rhombohedral Pb₄SnS₄Te (R3m)
functional: HSE03
theoretical smallest valence-to-conduction band gap at the same k-point: 0.493 eV

tetragonal SrBiS₂F (P4/nmm)
functional: PBE+D3
remark: doubtful: the k-points may have missed a band edge, or a crossing of bands
theoretical smallest valence-to-conduction band gap at the same k-point: 0.866 eV
observed: optical gap 1.07 eV (at an unstated temperature, by optical absorption, on a powder)

HfZr3O8 (Pmm2)
functional: PBE0@PBE
theoretical smallest valence-to-conduction band gap at the same k-point: 6.955 eV

monoclinic ScGaSi₂O₇ (C2)
functional: PBE0
theoretical smallest valence-to-conduction band gap at the same k-point: 6.844 eV

TiMo₃S₆Se₂, nanosheet
functional: hybrid DFT (HSE06)
remark: doubtful: the step to a band edge, which was taken from another method's bands, may not hold here
theoretical smallest valence-to-conduction band gap at the same k-point: 0.499 eV

ZrSe2 (P42/nmc)
functional: AM05
theoretical smallest valence-to-conduction band gap at the same k-point: 0.458 eV
observed: ZrSe2 (P-3m1): smallest direct gap 1.61 eV

monoclinic ordered Ge₀.₅Si₀.₅O₂ (P2)
functional: AM05
theoretical smallest valence-to-conduction band gap at the same k-point: 4.070 eV

rhombohedral KAsF₆ (R-3), -3% [11-20] uniaxial strain
functional: mBJ
theoretical smallest valence-to-conduction band gap at the same k-point: 7.946 eV

monoclinic SiGeAs₂O (P2₁)
functional: HSE06@PBE
theoretical smallest valence-to-conduction band gap at the same k-point: 1.803 eV

monoclinic CSnO₄ (C2)
functional: hybrid DFT (HSE06)
theoretical smallest valence-to-conduction band gap at the same k-point: 3.361 eV

wurtzite SiC, wurtzite starting geometry
functional: PBE0
theoretical smallest valence-to-conduction band gap at the same k-point: 5.786 eV
observed: SiC (3C, F-43m): smallest direct gap 6.0 eV (298 K)

rhombohedral ordered NaTa₀.₅Nb₀.₅O₃ (R3)
functional: hybrid DFT (HSE06)
theoretical smallest valence-to-conduction band gap at the same k-point: 4.054 eV

tetragonal Ba₂ZrSnO₆ (P4/mmm)
functional: DFT (r2SCAN)
theoretical smallest valence-to-conduction band gap at the same k-point: 3.826 eV
observed: BaZr0.5Sn0.5O3 (alloy, Pm-3m): band gap 4.2 eV (UV-vis diffuse reflectance at room temperature)

trigonal Ga₂CS (P3m1), +3% (0001) biaxial strain
functional: DFT-PBEsol
theoretical smallest valence-to-conduction band gap at the same k-point: 0.770 eV

HfTiO4 (P21/m)
functional: hybrid DFT (HSE06)
theoretical smallest valence-to-conduction band gap at the same k-point: 5.098 eV

monoclinic ordered Ge₀.₄Si₀.₆ (C2/m)
functional: GW (G₀W₀@PBE)
theoretical smallest valence-to-conduction band gap at the same k-point: 1.210 eV

monoclinic ordered MoS₀.₇₅Te₁.₂₅ (Pm)
functional: PBE0
theoretical smallest valence-to-conduction band gap at the same k-point: 2.123 eV

WMo2Si6 (C222)
functional: PBE0
theoretical smallest valence-to-conduction band gap at the same k-point: 1.777 eV

tetragonal ordered Sc₀.₅Al₀.₅YN₂ (P4mm)
functional: DFT (LDA)
remark: doubtful: the gap is so narrow that the bands may be crossed or inverted
theoretical smallest valence-to-conduction band gap at the same k-point: 0.143 eV

cristobalite-type BAsO4 (I-4), +2% uniaxial strain along [110]
functional: DFT-PBE
theoretical smallest valence-to-conduction band gap at the same k-point: 4.664 eV

cubic PbTiO₃ (Pm-3m), lattice fixed to that of PbZrO₃
functional: GW (G₀W₀@PBE)
theoretical smallest valence-to-conduction band gap at the same k-point: 2.709 eV

monoclinic Cd₄HfSnO₈ (P2/m)
functional: DFT (r2SCAN)
theoretical smallest valence-to-conduction band gap at the same k-point: 1.529 eV

trigonal Ge₂Si (P-3m1)
functional: DFT-PBE
theoretical smallest valence-to-conduction band gap at the same k-point: 0.526 eV

TlGeI3 (R3m), -0.8% uniaxial strain along [0001]
functional: DFT (r2SCAN)
theoretical smallest valence-to-conduction band gap at the same k-point: 1.046 eV